| Crystal | Symmetry | Case | Functional | Remark | Result | measured |
|---|---|---|---|---|---|---|
| Nb2MnIn | P4/mmm | - | DFT-HSE06 | - | theoretical band-gap energy 0.0 eV | - |
| triclinic C20H10N2 | P-1, No. 2 | - | rVV10 | - | orientationally averaged effective hole mass (harmonic average) 3.082 m_0 | - |
| cubic titanium monosilicide (TiSi) | Pm-3m, No. 221 | - | HSE12s | - | average DOS within approximately ±0.2 eV of the Fermi level 0.982 states/eV per atom; mean carrier speed at the Fermi energy 3.794 10⁵ m/s | - |
| Nb4ZrC4 | I4/m | on the lattice of Hf4ZrC4 | PBEsol+DMFT | - | largest persistent d-electron local moment in the paramagnet 0.092 μB; largest instantaneous d-electron local moment 1.669 μB; quasiparticle mass renormalisation 1.054 | - |
| Sc2Bi2Sb2Te9 | Cm | - | r2SCAN+D3(BJ) | - | theoretical band-gap energy 0.7 eV | - |
| tetragonal Ni3Pt4Cr | I4/mmm, No. 139 | -2.4% uniaxial strain along [001] | PET-OMat-S (machine-learned potential) | - | volume per atom 13 Å³ per atom | - |
| BiAsTe3 | C2/m | - | r2SCAN+D3(BJ) | - | isotropic shear modulus μ (Hill approximation) 17.75 GPa; VRH-averaged elastic modulus E 44.37 GPa; VRH Poisson's ratio 0.250 | - |
| tetragonal ZnMnSrAs | P4/nmm, No. 129 | - | HISS | - | theoretical band-gap energy 0.0 eV | - |
| monoclinic Cd3AsCl3 | Pm, No. 6 | - | GAM | - | formation energy per atom -0.8 eV atom⁻¹ | - |
| monoclinic Cu2Ag2Pd3 | C2/m, No. 12 | - | PET-OMat-S (machine-learned potential) | - | volume per atom 15 Å³ per atom | - |
| trigonal Y2NOCl | P3m1, No. 156 | - | DFT-PBEsol | without LO-TO splitting | highest Γ-point phonon frequency 553 cm^-1 | - |
| monoclinic Al2InAsSb2 | Cm, No. 8 | - | DFT-r2SCAN | - | formation energy per atom -0.3 eV atom⁻¹ | - |
| WP | I41md | - | r2SCAN+SOC | - | volume per atom 14 Å³ per atom | WP (Pnma): volume = 14.39 Å³/atom (diffraction) |
| MgAg2Zn6 | C2/m | - | DFT-PBEsol | - | volume per atom 15 Å³ per atom | - |
| rhombohedral cadmium hafnate (CdHfO3) | R-3, No. 148 | on the lattice of CaHfO3 | MACE-MPA-0 (machine-learned potential) | - | incompressibility 125 GPa | - |
| hexagonal SnZr4C2Se | P-6m2, No. 187 | - | mBEEF | - | average DOS within approximately ±0.2 eV of the Fermi level 0.348 states/eV per atom | - |
| Fe3PtNi2 | Cmmm | +1.2% shear strain between [001] and [100] | AM05 | - | magnetic moment per atom 1.6 μB/atom | - |
| hexagonal SrKSb | P63/mmc, No. 194 | - | DFT-PBEsol | - | orientationally averaged effective hole mass (harmonic average) 0.138 m_0; isotropic shear modulus μ (Hill approximation) 17.62 GPa; VRH-averaged elastic modulus E 43.42 GPa; elastic stiffness c11 52.34 GPa; elastic stiffness c12 22.76 GPa | - |
| tetragonal PtPd2W | I4/mmm, No. 139 | - | EAM (force field) | - | isotropic shear modulus μ (Hill approximation) 29.30 GPa; VRH-averaged elastic modulus E 83.96 GPa; elastic stiffness c11 232.2 GPa; elastic stiffness c12 223.1 GPa; elastic stiffness c13 188.2 GPa; elastic stiffness c33 223.4 GPa | - |
| triclinic C6H5FN2 | P-1, No. 2 | - | HISS | - | theoretical band-gap energy 4.9 eV | - |
| cubic Bi2SnPb | Fm-3m, No. 225 | - | DFT-PBEsol | - | volume per atom 29 Å³ per atom | - |
| trigonal GaBiTeO6 | P312, No. 149 | - | MS2 | doubtful: it includes the strain energy of another functional's geometry | formation energy per atom -1.4 eV atom⁻¹ | - |
| monoclinic Sc3InO6 | Cm, No. 8 | on the lattice of InGa3O6 | DFT-r2SCAN | - | nearest-neighbor distance averaged over all atoms 2.019 angstrom; average first-shell bond length around the Sc site 2.078 angstrom | - |
| tetragonal PtNiRu4Ta2 | P4/mmm, No. 123 | - | TM | doubtful: it includes the strain energy of another functional's geometry | formation energy per atom -0.4 eV atom⁻¹ | - |
| TiIr2Al5 | I4/mmm | - | MACE-MPA-0 (machine-learned potential) | - | lowest optical-branch frequency at the BZ center (negative for an imaginary mode) 91.00 cm^-1 | - |
| monoclinic SnCuO2 | C2/m, No. 12 | - | PBEsol+DMFT | - | largest persistent d-electron local moment in the paramagnet 0.836 μB; largest instantaneous d-electron local moment 0.936 μB | - |
| rhombohedral C3H12InN | R3m, No. 160 | - | r2SCAN+D3(BJ) | doubtful: it relaxed to a cell whose proportions differ from the given one's by over 8% | orientationally averaged effective hole mass (harmonic average) 1.796 m_0 | - |
| Sr2Cu2O5 | Pbam | -3% uniaxial strain along [001] | PBEsol+DMFT | - | largest persistent d-electron local moment in the paramagnet 0.012 μB; largest instantaneous d-electron local moment 0.861 μB; quasiparticle mass renormalisation 1.147 | - |
| orthorhombic SnGe11 | C222, No. 21 | -1% biaxial strain in the (010) plane | PET-OMat-S (machine-learned potential) | - | volume per atom 25 Å³ per atom | - |
| Mg5SnS4Te2 | P3m1 | - | DFT-PBEsol | - | formation energy per atom -1.0 eV atom⁻¹ | - |
| Pt4NiCu5 | P4/mmm | -1% biaxial strain in the (001) plane | TM | doubtful | average DOS within approximately ±0.2 eV of the Fermi level 0.958 states/eV per atom; spin polarization ratio near the Fermi energy -22.72 %; max. atomic spin moment m_s 0.356 μB | - |
| cubic AgPd2Hg | Fm-3m, No. 225 | - | DFT (LDA) | - | volume per atom 16 Å³ per atom | - |